Computed values

r²SCAN predicts that a sheet of SnS2 has a calculated widest band gap in the vicinity of the Fermi level of 1.885 eV and a calculated energy gap between occupied and unoccupied states of 1.885 eV. vdW-DF-cx gives Nb incorporated on the Ti sublattice (Nb_Ti) in C₂SiTi (P6₃mc) (1 in 8) a calculated widest band gap in the vicinity of the Fermi level of 1.096 eV and a calculated energy gap between occupied and unoccupied states of 0.000 eV. r²SCAN gives a neutral vacant N site (Va_N) (site 5 of 16) in Ge₃N₁₆Si₉ (P1) (28-atom cell) a calculated widest band gap in the vicinity of the Fermi level of 1.478 eV and a calculated energy gap between occupied and unoccupied states of 0.759 eV. RPBE predicts that P incorporated on the Se sublattice (P_Se) (site 1 of 2) in PtS₂Se₂Sn (P3m1) (1 in 8) (remark: doubtful: the moment doesn't fit the electron count, so bands are partly filled on this k-mesh) has a calculated widest band gap in the vicinity of the Fermi level of 0.474 eV and a calculated energy gap between occupied and unoccupied states of 0.000 eV. r²SCAN gives In3AlO6 (R3) a calculated widest band gap in the vicinity of the Fermi level of 2.218 eV and a calculated energy gap between occupied and unoccupied states of 2.218 eV. r²SCAN predicts that Ca incorporated on the Sc sublattice (Ca_Sc) in half-Heusler PtSbSc (1 in 16) has a calculated widest band gap in the vicinity of the Fermi level of 0.752 eV and a calculated energy gap between occupied and unoccupied states of 0.000 eV. As measured, undoped CaF2 (Fm-3m) has a band gap of 12.0 eV. PBEsol gives a neutral vacant Ca site (Va_Ca) in CaF₂ (Pnma) (24-atom cell) a calculated widest band gap in the vicinity of the Fermi level of 7.762 eV and a calculated energy gap between occupied and unoccupied states of 0.000 eV. r2SCANh gives CdMg₂O₆Zn₃ (P3m1) a calculated widest band gap in the vicinity of the Fermi level of 1.771 eV and a calculated energy gap between occupied and unoccupied states of 1.771 eV.